{"compound": "AgPd8Se15", "space_group": "R3", "method": "r2SCAN+rVV10", "formation energy from the elements [eV atom⁻¹]": -0.27}
{"compound": "Pb2Mn2CrO9", "space_group": "P-1", "method": "r2SCAN+U", "formation energy from the elements [eV atom⁻¹]": -1.73}
{"compound": "Li5FePd6", "space_group": "Immm", "method": "r2SCAN meta-GGA", "formation energy from the elements [eV atom⁻¹]": -0.37}
{"compound": "Y3N2", "space_group": "R-3m", "method": "r2SCAN+D4", "formation energy from the elements [eV atom⁻¹]": -1.59}
{"compound": "Sc2Fe2C3", "space_group": "C2/m", "method": "r2SCAN meta-GGA", "formation energy from the elements [eV atom⁻¹]": -0.29}
{"compound": "Sr2CuInO3S", "space_group": "P4/nmm", "method": "r2SCAN meta-GGA", "formation energy from the elements [eV atom⁻¹]": -2.05}
{"compound": "TaNb3", "space_group": "Fm-3m", "method": "r2SCAN meta-GGA", "formation energy from the elements [eV atom⁻¹]": 0.00}
{"compound": "YCu8Mn7O16", "space_group": "P-1", "method": "r2SCAN+U", "formation energy from the elements [eV atom⁻¹]": -1.62}
{"compound": "Sc5AsTe5", "space_group": "C2/m", "method": "r2SCAN+rVV10", "formation energy from the elements [eV atom⁻¹]": -1.45}
{"compound": "Hf7Ru(P2O7)8", "space_group": "P1", "method": "PBE0", "formation energy from the elements [eV atom⁻¹]": -2.70}
{"compound": "Cu2ScTe3", "space_group": "C2/m", "method": "r2SCAN+rVV10", "formation energy from the elements [eV atom⁻¹]": -0.64}
{"compound": "YCu4Ge2", "space_group": "P4_2/mnm", "method": "r2SCAN meta-GGA", "formation energy from the elements [eV atom⁻¹]": -0.36}
{"compound": "Na3Ca3AlSb4", "space_group": "P6_3mc", "method": "HSE06+D3", "formation energy from the elements [eV atom⁻¹]": -0.85}
{"compound": "BiSbSe3", "space_group": "Pnma", "method": "HSE06+D3", "formation energy from the elements [eV atom⁻¹]": -0.35}
{"compound": "K2(ClO4)Cl", "space_group": "P4/nmm", "method": "r2SCAN meta-GGA", "formation energy from the elements [eV atom⁻¹]": -1.03}
{"compound": "Ti3B3N", "space_group": "Cmcm", "method": "r2SCAN+rVV10", "formation energy from the elements [eV atom⁻¹]": -1.33}
{"compound": "CdZnS2", "space_group": "I-42d", "method": "r2SCAN meta-GGA", "formation energy from the elements [eV atom⁻¹]": -0.89}
{"compound": "Sr3SbBO3", "space_group": "P6_3/mmc", "method": "r2SCAN meta-GGA", "formation energy from the elements [eV atom⁻¹]": -2.59}
{"compound": "double perovskite Mn2FeReO6", "method": "r2SCAN meta-GGA", "formation energy from the elements [eV atom⁻¹]": -1.75}
{"compound": "Ni4Pb3Si", "space_group": "P2_1/m", "method": "r2SCAN meta-GGA", "formation energy from the elements [eV atom⁻¹]": 0.02}
{"compound": "SrBiVO5", "space_group": "P-1", "method": "DFT (PBEsol)", "formation energy from the elements [eV atom⁻¹]": -2.38}
{"compound": "Mg2InTaO6", "space_group": "R3", "method": "HSE06 hybrid DFT", "formation energy from the elements [eV atom⁻¹]": -2.59}
{"compound": "Bi8In3Nb4AsO28", "space_group": "P2/m", "method": "HSE06 hybrid DFT", "formation energy from the elements [eV atom⁻¹]": -1.68}
{"compound": "BaPuO3", "space_group": "Pnma", "method": "r2SCAN meta-GGA", "formation energy from the elements [eV atom⁻¹]": -3.34, "experimental value": "formation enthalpy = -1661 kJ/mol (a second-law value, by Knudsen-cell mass spectrometry)"}